Computed values

According to GFN1-xTB (tight binding), fluorite-type nickel disilicide ((111) plane strained biaxially by +1.2%) has a V/N of 15 Å³ per atom. Experiment gives unstrained NiSi2 (Fm-3m) a volume of 13.17 Å³/atom (diffraction).